Simulation summary

Nb2Cd3P4 (space group P-43m) by r2SCAN -> E_f -0.1 eV per atom
SnSiO4 (space group C222_1) by PBE -> E_f -2.0 eV per atom
Mg2CdZnCu2O6 (space group Cm) by PBE -> E_f -1.4 eV per atom
SnPb3SeS3 (space group Pm-3m) by PBE -> E_f -0.5 eV per atom
ZrGe2Si3O12 (space group P1) by MACE-MPA-0+D3(BJ) (machine-learned potential) -> E_f -2.6 eV per atom
demicheleite-(Cl) (BiSCl) (space group Pnma) by LDA (remark: doubtful: it includes the strain energy of another functional's geometry) -> E_f -0.8 eV per atom [measured: formation enthalpy -207.5 kJ/mol, or -0.7169 eV/atom (powder, 298 K, decomposition pressure measurements)]
Ba2SeSO6 (space group Pm) by PBEsol -> E_f -2.2 eV per atom
GeSn3O8 (space group P3) by PBE -> E_f -1.4 eV per atom
HfTaN2 (space group P-6m2) by PET-OMAD-S (machine-learned potential) -> E_f -1.6 eV per atom
Sc3BiO4Se2 (space group Amm2) by MACE-MPA-0 (machine-learned potential) -> E_f -2.5 eV per atom
IrRh5 (space group C2/m) by MACE-MPA-0 (machine-learned potential) -> E_f 0.0 eV per atom
Sn2Ge2Se2TeS (space group Pm) by rVV10 -> E_f -0.3 eV per atom